TaSiC2 (P3m1), +0.5% biaxial strain in the (0001) plane
functional: PET-OMAD-S (machine-learned potential)
cell volume per atom: 12.3 A^3/atom

C₄PbSnTa₄ (P3m1)
functional: GGA-PBEsol
cell volume per atom: 16.4 A^3/atom

vacancy-ordered double perovskite cesium hexachlorostannate
functional: r2SCAN+SOC
bulk modulus: 12 GPa

AlB₂N₃ (P3m1), at 4 gigapascals
functional: rev-vdW-DF2
ΔV/V0: -9.601 %

dichromium nitride (P3̄1m), lattice fixed to that of Ta₂N
functional: GGA-PBEsol
average nearest-neighbour interatomic distance: 2.094 Å
⟨d⟩ from the Cr site to its 3 NNs: 2.115 Å

antifluorite lithium telluride, at 1 gigapascals
functional: r2SCAN+D3(BJ)
electron band mass: 0.34 mₑ

aluminum arsenate (I4̄), -1% uniaxial strain parallel to [001]
functional: HSE06@PBE
theoretical VBM–CBM gap: 6.39 eV

ordered PbGe₂.₅Si₂.₅ (P3m1)
functional: MACE-MPA-0 (machine-learned potential)
lowest zone-center optical phonon frequency (negative if imaginary): 27.11 cm⁻¹

B1 indium nitride, -1.5% equibiaxial strain in (001)
functional: GGA-PBEsol
E_strain: 6.083 meV atom⁻¹
average in-plane stress (tensile positive): -5.091 GPa

GdCuSn (P63mc)
functional: GGA-PBE
remark: doubtful
density of states N(E) averaged over approximately EF ± 0.2 eV: 0.179 states/eV per atom
spin polarization near the Fermi level: 18.56 %

CoNiO₆Sc₂ (P4mm)
functional: GGA-PBE
density of states N(E) averaged over approximately EF ± 0.2 eV: 0.331 states/eV per atom
spin polarization near the Fermi level: -44.12 %
largest atomic spin magnetic moment: 0.616 μB

Ba₃O₇Zr₂ (I4/mmm)
functional: GGA-PBE
cell volume per atom: 16.3 A^3/atom

ordered HfSe₁.₅S₁.₅, 2D sheet
functional: r2SCAN meta-GGA
remark: doubtful
theoretical Eg^dir: 1.040 eV

Cr₂Se₄Zn (Fd3̄m)
functional: SevenNet-0 (machine-learned potential)
cell volume per atom: 21.3 A^3/atom

MoCo2Al (P4/mmm)
functional: r2SCAN meta-GGA
remark: doubtful: it relaxed to a cell whose proportions differ from the given one's by over 8%
density of states N(E) averaged over approximately EF ± 0.2 eV: 0.478 states/eV per atom
mean magnitude of the group velocity on the Fermi surface: 2.880 10⁵ m/s
spin polarization near the Fermi level: 83.51 %
arithmetic mean of the Voigt and Reuss shear moduli: 102.6 GPa
isotropic Young's modulus in the Voigt–Reuss–Hill (VRH) scheme: 264.7 GPa
elastic constant C11: 387.7 GPa

AgCoO2 (R-3m)
functional: PBE+U
remark: without LO-TO splitting
maximum zone-center phonon frequency (no LO-TO splitting): 575 cm⁻¹

AlNbO₆Ti (P4₂nm)
functional: MACE-MPA-0 (machine-learned potential)
remark: without LO-TO splitting
maximum zone-center phonon frequency (no LO-TO splitting): 808 cm⁻¹

indium monosulfide, 2D sheet
functional: GGA-PBE
remark: without LO-TO splitting
maximum zone-center phonon frequency (no LO-TO splitting): 277 cm⁻¹

ZnTe (P63mc)
functional: PBE+D3
cell volume per atom: 28.9 A^3/atom
measured: ZnTe (F-43m): volume 28.22 Å³/atom (diffraction)

MnNiRhSn (F4̄3m), +3% equibiaxial strain in (111)
functional: DFT-LDA
theoretical VBM–CBM gap: 0.00 eV

YSc2Ga2N5 (Immm)
functional: GGA-PBEsol
theoretical VBM–CBM gap: 0.77 eV

FNa₂NiO₂ (P3̄m1)
functional: r2SCAN meta-GGA
magnetic moment: 0.17 Bohr magnetons per atom

CuRh (Pm3̄m)
functional: PET-OMat-S (machine-learned potential)
formation enthalpy: 0.16 eV/atom

W2Mo2Se3STe4, sheet, +0.5% biaxial strain in its plane
functional: GGA-PBE
remark: doubtful
ionization potential: 5.51 eV